When GaAlSb2 (R3m) is calculated with the RPA on the bulk modulus (on r2SCAN's orbitals), the bulk modulus K calculated within the RPA is 57.9 GPa.
We ran r2SCAN on Sr5Mn5O13 (P4/m) and found that its volume is 12.2 Å³/atom. When it is measured, the volume is 12.29 Å³/atom (293 K, diffraction).